Zr2Al3 (space group Fdd2), (100) surface, 9.6 Å film by DFT (r2SCAN) => DOS within ~0.2 eV of E$_F$ 0.654 states/eV per atom
Ga$_2$Mo$_2$Ti (space group P4/mbm, tetragonal), (100) surface plane, 16.7 Å film by r2SCAN+SOC (remark: doubtful: it includes the strain energy of another functional's geometry) => surface formation energy 2.76 J/m2
GeS2 (space group Fdd2) by optB88-vdW (remark: doubtful: it includes the strain energy of another functional's geometry) => E$_f$ -0.41 eV per atom; vs expt.: GeS2 (P21/c): formation enthalpy = -125 kJ/mol (at 298 K, by fluorine bomb calorimetry)
cubic titanium disulfide by SG4 => E$_f$ -1.28 eV per atom; vs expt.: TiS2 (A (low-temperature solid), P-3m1): formation enthalpy = -407.1 kJ/mol (298 K)
AlGa$_5$Mn$_6$ (space group Cmmm, orthorhombic), (010) surface plane, 11.4 Å film by DFT (PBEsol) => magnetic moment per atom 1.26 μ_B/atom
Hf$_4$Ba$_5$S$_{13}$ (space group I4/mmm, tetragonal), rubidium-for-barium substitution (site 2 of 3), 1 in 10 by DFT (PBEsol) => energy of substitution 2.92 eV
Zn$_2$IrY$_8$ (space group C2/m, monoclinic), (110) surface plane, 9.6 Å film by DFT (r2SCAN) => DOS within ~0.2 eV of E$_F$ 1.089 states/eV per atom
Ti$_2$WHfO$_8$, (100) thin film, about 10 Å thick ({100} on the underlying tetragonal axes) by hybrid DFT (HSE06) (remark: doubtful) => E$_{vac}$ − E$_{CBM}$ 5.08 eV
CoSn8 (space group P-62m), (10-10) surface, 20.8 Å film by r2SCAN+rVV10 => E$_{vac}$ − E$_F$ 4.39 eV
Bi$_2$Ag$_3$Rb$_2$Cs (space group R-3m, rhombohedral), platinum-for-silver substitution, 1 in 12 by DFT (PBEsol) => energy of substitution 0.59 eV
Ga4Al4AsSb7 (space group Cm), Ge substituting for Al (site 4 of 4), 1 in 12 by DFT (r2SCAN) (remark: doubtful) => energy of substitution 1.42 eV
PtInF6 (space group P-1) by HSEsol (remark: doubtful: the average over energy may be far from the value at the Fermi level itself, and can even change the other way) => DOS within ~0.4 eV of E$_F$ 0.318 states/eV per atom
Zn$_2$Cu$_2$Ca$_3$P$_4$ (space group P-3m1, trigonal), antimony-for-phosphorus substitution (3-fold site), 1 in 12 by r2SCAN+D3(BJ)-ATM => energy of substitution 1.08 eV
SnB2TiO6 (space group R-3), Hf substituting for Ti, 1 in 4 by DFT (r2SCAN) => energy of substitution -1.31 eV
NiPt$_2$Si$_4$ (space group R-3m, rhombohedral) by r2SCAN+SOC => DOS within ~0.4 eV of E$_F$ 0.327 states/eV per atom
Au$_3$Te$_6$Br$_2$Cl (space group P1, triclinic) by r2SCAN+D3(BJ) => bulk modulus B 36 GPa
SrPtTeO6 (space group P312), (11-20) surface, 10.5 Å film by HISS => valence band maximum below the vacuum level 7.55 eV
NiV (space group P4/nmm, tetragonal), (001) surface plane, 10.8 Å film by MEAM (force field) => surface formation energy 2.56 J/m2
B1 indium nitride, tellurium-for-indium substitution, 1 in 16 by DFT (PBEsol) => energy of substitution 2.50 eV
AlLa (space group Cmcm, orthorhombic), gallium-for-aluminum substitution (10-fold site), 1 in 16 by rev-vdW-DF2 => DOS within ~0.4 eV of E$_F$ 0.748 states/eV per atom
ScBiTe$_3$ (space group R3m, rhombohedral), 2D sheet, 2 layers by DFT-LDA (remark: doubtful) => energy of cleavage 0.46 J/m2
pilsenite (Bi$_4$Te$_3$), bromine-for-tellurium substitution (6-fold site), 1 in 12 by DFT (r2SCAN) => a-axis lattice constant 4.491 Å, c 43.23 Å, average distance from the dopant site to its 6 nearest neighbors 3.326 Å, relative change in volume per atom 0.015 %
Ti2TaGe (space group P4/mmm), (110) surface, 9.4 Å film by HSE12+SOC => E$_{vac}$ − E$_F$ 4.60 eV
Ga$_2$In$_4$Sr$_3$ (space group C2/m, monoclinic), (010) surface plane, 7.3 Å film by DFT (r2SCAN) => average nearest-neighbor distance ⟨d$_{NN}$⟩ 2.980 Å, distance between the top and bottom atomic planes of the slab 5.079 Å, minimum interatomic distance 2.728 Å